First-principles data

DFT-LDA run on NaAuH2 (space group R-3m) (remark: doubtful: it relaxed to a cell whose proportions differ from the given one's by over 8%) finished: ΔH_f = -0.25 eV per atom
SevenNet-l3i5 (machine-learned potential) run on V2O (space group P-3m1) (remark: doubtful: it relaxed to a cell whose proportions differ from the given one's by over 8%) finished: mean atomic volume = 12.8 Å³ per atom
DFT-LDA run on MgHg3SeTe2S (space group Pm) finished: mean atomic volume = 29.1 Å³ per atom
hybrid DFT (HSE06) run on CdBi2Te2Se2 (space group C2) finished: lowest ω_opt(Γ) (< 0 if imaginary) = 33.02 1/cm
hybrid DFT (HSE06) run on TaW3Mo4 (space group Pmmm), biaxial ε_∥ = -0.75%, (100) plane finished: lowest ω_opt(Γ) (< 0 if imaginary) = 104.4 1/cm
r2SCAN+rVV10 run on Ga2SiTe (space group I-42d) finished: calculated direct band gap = 1.207 eV
CHGNet 0.3.0 (machine-learned potential) run on Sr2Mn2OTe2F2 (space group I4/mmm), -1% uniaxial strain along [110] finished: mean atomic volume = 21.7 Å³ per atom
DFT (r2SCAN) run on Ru2PtPd (space group P4/mmm), lattice parameters set to Fe2PtPd values finished: lowest ω_opt(Γ) (< 0 if imaginary) = 108.5 1/cm
r2SCAN+D4 run on CdI2-type silicon(IV) sulfide, P = 1.5 GPa finished: calculated direct band gap = 2.353 eV
rev-vdW-DF2 run on Mo4Cu (space group I4/m) finished: calculated band gap = 0.00 eV
hybrid DFT (HSE06) run on Li2PbGeS3Se (space group Cm) finished: calculated band gap = 2.77 eV
hybrid DFT (HSE06) run on MoPt5 (space group Cmmm) finished: mean atomic volume = 15.1 Å³ per atom
AM05 run on SrCdO2 (space group P4/mmm), on the lattice of SrCuO2 finished: N(E) within ~0.2 eV of E_F = 0.152 states/eV per atom, Fermi velocity averaged over the Fermi surface = 6.340 10⁵ m/s
GAM run on Cs2Ge2O3 (space group R-3m) finished: lowest ω_opt(Γ) (< 0 if imaginary) = -32.47 1/cm
DFT-LDA run on L12 Pt3Sn (space group Pm-3m) (remark: without LO-TO splitting) finished: highest-frequency Γ mode without LO–TO splitting = 180 1/cm
SCAN run on Ag2ZnIn (space group Fmmm) finished: N(E) within ~0.4 eV of E_F = 0.274 states/eV per atom
PET-MAD-S 1.6 (machine-learned potential) run on barium hexafluorostannate (BaSnF6) (space group Fm-3m), biaxial ε_∥ = -0.8%, (001) plane finished: mean atomic volume = 23.6 Å³ per atom
DFT (r2SCAN) run on B3 beryllium sulphide, biaxial ε_∥ = +1%, (111) plane finished: mean atomic volume = 14.7 Å³ per atom
rVV10 run on Cu2VTe3S (space group Cm) finished: calculated band gap = 0.00 eV
hybrid DFT (HSE06) run on Cd2GeS4 (space group I-4) finished: lowest ω_opt(Γ) (< 0 if imaginary) = 66.06 1/cm
HISS run on Nb2CSb MAX phase (space group P63/mmc) finished: calculated band gap = 0.00 eV
DFT (r2SCAN) run on Sc3Sb2 (space group R-3m), lattice parameters set to Sc3Bi2 values finished: N(E) within ~0.2 eV of E_F = 0.978 states/eV per atom
PET-OMAD-S (machine-learned potential) run on trititanium aluminide (Ti3Al) (space group I4/mmm) finished: ΔH_f = -0.26 eV per atom; vs experiment: Ti3Al (P63/mmc): formation enthalpy = -96 kJ/mol
HISS run on TaWSe3Te (space group P3m1), applied [0001]–[1-100] shear of +1.5% finished: calculated band gap = 0.00 eV
GLLB-SC run on HfSn2PtS8 (space group C2/m), biaxial ε_∥ = +1.5%, (100) plane finished: calculated band gap = 1.46 eV
hybrid DFT (HSE06) run on ZrAuRh (space group I4mm) finished: N(E) within ~0.2 eV of E_F = 0.421 states/eV per atom, Fermi velocity averaged over the Fermi surface = 3.281 10⁵ m/s
hybrid DFT (HSE06) run on AlB2N3 (space group I-4m2), P = 3 GPa finished: calculated direct band gap = 5.015 eV
PET-MAD-S 1.6+D3(BJ) (machine-learned potential) run on In6AsP3Sb2 (space group P1) finished: ΔH_f = -0.28 eV per atom
hybrid DFT (HSE06) run on MgCdZn2S4 (space group I-42m), +0.75% uniaxial strain along [110] finished: calculated direct band gap = 3.205 eV
DFT (r2SCAN) run on NbWB2 (space group Amm2) finished: N(E) within ~0.2 eV of E_F = 0.353 states/eV per atom, Fermi velocity averaged over the Fermi surface = 6.151 10⁵ m/s, Drude ħω_p (rms average over x, y and z) = 6.218 eV, product of resistivity and electron mean free path, averaged over directions = 9.178 10⁻¹⁶ Ω m²
SCAN+rVV10 run on HfZrAg10 (space group I4/mmm) finished: mean atomic volume = 17.6 Å³ per atom
DFT (r2SCAN) run on NbWSi (space group Pnma) (remark: without LO-TO splitting) finished: highest-frequency Γ mode without LO–TO splitting = 454 1/cm